Simulation summary

When MgTe (Fm-3m) (at 0.5 GPa) is calculated with r²SCAN, the volume is 26.0 Å^3/atom. As measured, MgTe (P63mc) at ambient pressure has a volume of 32.42 Å³/atom (diffraction).